DFT results

hexagonal WMoS4 (P-6m2), biaxially strained by +1% in the (0001) plane | MACE-MPA-0+D3(BJ) (machine-learned potential) | volume 18.1 A^3/atom
B20 manganese monosilicide, ε_[110] = +3%, uniaxial | AM05 | mean density of states in a window of roughly ±0.2 eV centred on E_F 0.751 states/eV per atom | spin polarization near the Fermi level -36.08 % | maximum spin magnetic moment on a single atom 0.980 μB; vs experiment: unstrained MnSi (B20, P213): ordered moment 0.4 μB (for Mn, approximate, helical ordered state)
trigonal GaAlN2 (P3m1), biaxially strained by -0.8% in the (0001) plane | PET-OMAD-S (machine-learned potential) (remark: without LO-TO splitting) | ω_max(Γ) 697 cm^-1
orthorhombic CoPd3Ni2 (Amm2) | DFT-PBE | net spin moment 0.74 μB/atom
Mo3Si5C8 (P3m1), +1.5% biaxial strain in the (0001) plane | DFT-PBEsol | mean density of states in a window of roughly ±0.4 eV centred on E_F 0.423 states/eV per atom
monoclinic GeSi5C5Sn (Cm) | MACE-MPA-0 (machine-learned potential) | lowest zone-centre optic mode frequency (negative when imaginary) 119.7 cm^-1
monoclinic Si5Ge2Sn3 (Cm), biaxially strained by +3% in the (001) plane | DFT (r2SCAN) (remark: doubtful: the k-mesh, or the interpolation on it, may be too coarse) | mean density of states in a window of roughly ±0.2 eV centred on E_F 0.058 states/eV per atom
trigonal PtNbS2Se2 (P3m1) | r2SCAN+D3(BJ)-ATM | mean density of states in a window of roughly ±0.2 eV centred on E_F 0.601 states/eV per atom
trigonal GeSi4C4Sn (P3m1) | DFT (r2SCAN) | volume 13.2 A^3/atom
cubic Mn3ZnN (Pm-3m), biaxially strained by -1% in the (001) plane | DFT-PBEsol | net spin moment 0.76 μB/atom
Ga3PAsSb (Imm2), +1% biaxial strain in the (001) plane, other dimensions held | PET-OMat-S+D3(BJ) (machine-learned potential) | energy difference ΔE with respect to the unstrained lattice 2.092 meV per atom | avg. in-plane stress (+ = tension) 1.365 GPa
tetragonal Cd2ZnS3 (I-4m2), biaxially strained by +3% in the (001) plane | DFT-PBE | a-axis lattice constant 4.174 angstrom | lattice constant c 16.73 angstrom | density 4.404 g cm⁻³ | avg. NN distance r_NN 2.487 angstrom | minimum first-shell distance around Cd 2.561 angstrom | longest center-to-vertex distance in the Cd coordination polyhedron 2.563 angstrom
hexagonal ScB5N6 (P-62m), at the lattice parameters of AlB5N6 | r2SCAN+D3(BJ) | avg. NN distance r_NN 1.473 angstrom | ⟨d_NN⟩ (Sc site, 3-fold coordination) 1.914 angstrom
cubic cesium antimonide (Fm-3m) | DFT-PBE | a-axis lattice constant 9.349 angstrom | density 4.231 g cm⁻³ | avg. NN distance r_NN 4.048 angstrom | minimum first-shell distance around Sb 4.048 angstrom | longest center-to-vertex distance in the Sb coordination polyhedron 4.048 angstrom; vs experiment: a = 9.18 Å (powder, X-ray diffraction), density 4.4 g/cm³ (cubic)
antifluorite sodium selenide, ε_[001] = -1%, uniaxial | DFT-PBE (remark: without LO-TO splitting) | ω_max(Γ) 183 cm^-1
V4AlC3 MAX phase (P63/mmc) | CHGNet 0.3.0 (machine-learned potential) | volume 10.6 A^3/atom
trigonal In2SSe2 (P-3m1), biaxially strained by +1% in the (0001) plane | r2SCAN+D3(BJ) | ε_⊥ (normal to the (0001) plane) -0.762 %
WMo3SeTe7 (Pm) | r2SCAN+rVV10 (remark: doubtful: it includes the strain energy of another functional's geometry) | formation energy -0.27 eV per atom
monoclinic zinc metastannate (C2/m) | DFT-PBE (remark: doubtful: the differences between the cells may be largely numerical noise or rounding) | electron effective mass 0.16 m0
MoReS4, 2D form, both in-plane lattice constants changed by +0.8% | DFT (LDA) | mean density of states in a window of roughly ±0.2 eV centred on E_F 0.502 states/eV per atom | energy difference ΔE with respect to the unstrained lattice 1.303 meV per atom | average in-plane stress (tensile positive) 0.928 N/m
NiPt (R-3m) | LAK | net spin moment 0.60 μB/atom; vs experiment: NiPt (disordered, Fm-3m): saturation moment per atom 0.25 μB (disordered, vibrating sample magnetometer)
hexagonal MgLaGa (P-62m) | PBEsol+U (remark: doubtful) | mean density of states in a window of roughly ±0.2 eV centred on E_F 0.354 states/eV per atom
Rh5B4 (P63/mmc) | PET-OMAD-S (machine-learned potential) | volume 10.6 A^3/atom; vs experiment: volume 10.72 Å³/atom (diffraction)
monoclinic Cr2V4O11 (C2/m) | PBE+U | a-axis lattice constant 14.70 angstrom | length of lattice vector b 3.547 angstrom | lattice constant c 10.07 angstrom | ∠(a, c) of the conventional cell 131.0 degrees
face-centered cubic iridium | DFT-PBEsol | bulk modulus B 390 GPa; vs experiment: bulk modulus 355 GPa (fcc)
rutile niobium dioxide | DFT-PBE | mean density of states in a window of roughly ±0.2 eV centred on E_F 0.530 states/eV per atom
monoclinic Ta3W4Ag (Pm), ε_[010] = -0.5%, uniaxial | DFT (r2SCAN) | mean density of states in a window of roughly ±0.2 eV centred on E_F 0.692 states/eV per atom
rhombohedral GaAlS3 (R32) | MACE-MPA-0+D3(BJ) (machine-learned potential) | lowest zone-centre optic mode frequency (negative when imaginary) 85.44 cm^-1
monoclinic Li2MnO2F (Cc) | HSEsol | maximum spin magnetic moment on a single atom 3.757 μB
tetragonal LaCo2Ge2 (I4/mmm), under 8 GPa pressure | DFT (LDA) | volume 15.2 A^3/atom
tetragonal MgAg5Cd4 (P4/mmm), biaxially strained by -2% in the (110) plane | DFT-PBEsol | mean density of states in a window of roughly ±0.2 eV centred on E_F 0.243 states/eV per atom | energy difference ΔE with respect to the unstrained lattice 8.895 meV per atom | avg. in-plane stress (+ = tension) -4.060 GPa
Sc5B2N7 (C2/m) | DFT-PBEsol (remark: doubtful) | electron effective mass 0.83 m0